Computed values

compound	symmetry	case	theory	remark	result	expt.
rutile SnO2	#136	-0.75% biaxial strain in the (110) plane	PET-MAD-S 1.6+D3(BJ) (machine-learned potential)	-	V/N 11.9 A^3/atom	unstrained SnO2 (P42/mnm): volume 11.91 Å³/atom (diffraction)
B2 LiAu	-	-	PBEsol	-	density of states within about 0.2 eV of the Fermi energy 0.250 states/eV per atom	-
ordered Hg0.25Zn0.75S	#156	-	PBE+D3(BJ)	-	electron band mass 0.13 m0	-
Cu2ScGaO4	P-3m1	-	PBEsol	doubtful	longitudinal wave velocity of the polycrystalline aggregate 6.399 km s⁻¹	-
Fe3PdPtNi	P3m1	-	EAM (force field)	-	min. optical phonon freq. at Γ (imag. as negative) 118.1 1/cm	-
NbMoCo6	#187	at 2.5 GPa	PBEsol	-	lattice parameter a 5.049 Å; lattice parameter c 4.043 Å; ρ 10.09 g/cm3; mean nearest-neighbour distance 2.444 Å	-
SrSc2HfO6	#44	-0.75% biaxial strain in the (001) plane	PBEsol	-	V/N 12.4 A^3/atom	-
HfV2MoN4	#10	-	PBE	-	shortest bond length from V to its first coordination sphere 2.137 Å; maximum distance from V to its first-shell neighbors 2.202 Å	-
Fe2Co3PtNi2	#47	-	r2SCAN	-	net magnetic moment μ 1.63 μB/atom	-
wüstite (FeO)	-	-	r2SCAN	-	V/N 9.7 A^3/atom	volume 10.12 Å³/atom (298 K, diffraction)
CsBaI3	#62	-1.5% uniaxial strain along [001]	HSE06@PBE	-	theoretical VBM–CBM gap 4.71 eV	-
K2AgFeH6	P4/mmm	-	PBE	-	theoretical VBM–CBM gap 0.00 eV	-
ordered Mg0.25Cd0.5Zn0.25S	#6	-	LDA	-	directional harmonic mean hole mass ⟨1/m_h*⟩⁻¹ 0.433 m0	-
InTaCl8	#3	+1.5% biaxial strain in the (010) plane	PBE+D3(BJ)	-	lattice parameter a 5.995 Å; lattice parameter b 7.720 Å; lattice parameter c 6.182 Å; ρ 3.402 g/cm3; mean nearest-neighbour distance 2.346 Å; shortest bond length from Ta to its first coordination sphere 2.264 Å	-
LiCo7O8	#166	-	PET-OMat-S (machine-learned potential)	doubtful	V/N 9.6 A^3/atom	-
ordered W0.75Mo0.25S1.5Te0.5	#6	-0.75% biaxial strain in the (001) plane	r²SCAN+D3(BJ)	-	electron band mass 0.62 m0	-